| Crystal | Space group | System | Method | Remark | Result | observed |
|---|---|---|---|---|---|---|
| CdCs2F6Na | No. 225 | pressure: 4 GPa | optPBE-vdW | doubtful: the average over energy may be far from the value at the Fermi level itself, and can even change the other way | density of states within about 0.2 eV of the Fermi energy 0.860 states/eV per atom | - |
| CrCu5 | No. 65 | - | DFT-HSE06 | - | density of states within about 0.4 eV of the Fermi energy 0.233 states/eV per atom; maximum local spin moment 3.895 μ_B | - |
| Al2PtRu | No. 47 | - | DFT-r2SCAN | - | cell volume per atom 14 A^3/atom | - |
| GaAl3 | Cmmm | - | DFT (LDA) | - | density of states within about 0.2 eV of the Fermi energy 0.387 states/eV per atom | - |
| SrCoF6 | R-3m | +1.5% uniaxial strain along [1-100] | PET-OMat-S (machine-learned potential) | - | strain-induced change in total energy 0.224 meV/atom; σ (uniaxial, tension positive) 0.330 GPa | - |
| AgSnZr6 | No. 187 | - | DFT-r2SCAN | - | density of states within about 0.2 eV of the Fermi energy 0.982 states/eV per atom | - |
| YCuPdIn | F-43m | - | PET-OMat-S (machine-learned potential) | - | cell volume per atom 19 A^3/atom | - |
| HfO4Si | No. 216 | - | DFT-r2SCAN | - | formation energy -3.3 eV per atom | HfO4Si (hafnon (zircon structure), I41/amd): formation enthalpy = -2050.6 kJ/mol, or -3.5422 eV/atom (298 K, drop solution calorimetry) |
| Ge2LuNbO8 | No. 82 | - | rMS-RPBEl | - | cell volume per atom 11 A^3/atom | - |
| Cs2MgH4 | I4/mmm | -2.4% biaxial strain in the (100) plane | DFT-r2SCAN | - | cell volume per atom 19 A^3/atom | unstrained Cs2MgH4 (Pnma): volume = 23.59 Å³/atom (diffraction) |
| K2PtS2 | No. 71 | - | DFT-PBEsol | - | calculated smallest valence-to-conduction band gap at the same k-point 1.841 eV | - |
| Hf3AgAu2Zn6 | Immm | - | DFT-r2SCAN | - | density of states within about 0.4 eV of the Fermi energy 0.385 states/eV per atom; modulus of rigidity (Hill average) 36.21 GPa; E_Hill 99.32 GPa; maximum zone-centre vibrational frequency of the computational cell 211.3 cm⁻¹; formation energy referenced to the Fm-3m phases of HfAgZn2 and HfAuZn2 -3.238 meV/atom; Poisson's ratio (Voigt–Reuss–Hill average) 0.371 | - |
| ScAgW2O8 | I-4m2 | at 7.5 GPa | DFT-PBEsol | doubtful | low-frequency dielectric constant 13 | - |
| Al3GaSb2Bi2 | Fmm2 | - | MS0 | - | hole eff. mass (directional harmonic avg.) 0.079 m0; formation energy referenced to the P-4m2 phases of Ga2SbBi and Al2SbBi 5.492 meV/atom | - |
| Mg4Zn2S4TeSe | Cm | - | PET-OMAD-S+D3(BJ) (machine-learned potential) | - | transverse elastic wave velocity in the polycrystal 2.286 km s⁻¹; Debye temperature derived from elastic moduli 270.8 K | - |
| F6KTa | No. 148 | - | DFT-PBEsol | - | modulus of rigidity (Hill average) 5.38 GPa; E_Hill 14.38 GPa; stiffness matrix element C11 22.17 GPa; stiffness matrix element C12 8.07 GPa; stiffness matrix element C13 13.48 GPa | - |
| Hg6SeTe5 | No. 115 | - | optB86b-vdW | doubtful: it includes the strain energy of another functional's geometry | formation energy -0.1 eV per atom | - |
| HfPd2Ag | I4/mmm | on the lattice of HfPd2Cu | DFT-r2SCAN | - | mean NN distance 2.776 Å; mean bond length between the Ag site and its 12 nearest neighbours 2.784 Å | - |
| CdKLiSe2 | No. 119 | with the lattice vectors of KLiMgSe2 | GW (G0W0 from r2SCAN) | - | calculated smallest valence-to-conduction band gap at the same k-point 2.793 eV | - |
| Cl3Li7O2 | No. 139 | - | DFT-PBEsol | doubtful | hole eff. mass (directional harmonic avg.) 1.570 m0 | - |
| Br6Cs2MnPb | No. 164 | - | r2SCAN+rVV10 | - | electron band mass 0.99 m0 | - |
| B2FeMn | No. 38 | under biaxial strain of +4.5% in the (001) plane | MACE-MPA-0 (machine-learned potential) | - | cell volume per atom 8 A^3/atom | - |
| AgGaSc | No. 187 | [1-100] axis strained uniaxially by +0.75% | rSCAN | - | calculated band gap Eg 0.0 eV | - |
| AuCu2SbS4 | I-42m | - | HSEsol | - | bulk elastic modulus 79 GPa | - |